{"formula": "SrZnO2", "sg": "Pnma", "case": "(010) surface, 8.3 Å film", "experiment": "SrZnO2 (Pnma): band gap 3.95 eV (nanostructure, optical absorption edge)", "xc": "HSE06", "theoretical Eg (direct) [eV]": 2.954}
{"formula": "InAl4As4Sb", "sg": "R3m", "case": "(11-20) surface, 4.1 Å film", "xc": "LDA", "ionization energy [eV]": 5.57}
{"formula": "rhombohedral Sc8C3NS3", "sg": "R-3m", "case": "Y on the Sc site (6-fold site), on 1 of 16 sublattice sites", "xc": "PBEsol", "electronic DOS in a window of about ±0.4 eV centered on the Fermi energy [states/eV per atom]": 0.355}
{"formula": "orthorhombic silicon(IV) selenide", "sg": "Ibam", "experiment": "SiSe2 (phase not stated): band gap 2.4 eV", "xc": "r2SCAN", "theoretical largest energy gap near the Fermi level [eV]": 2.060, "theoretical HOMO-LUMO gap [eV]": 2.060}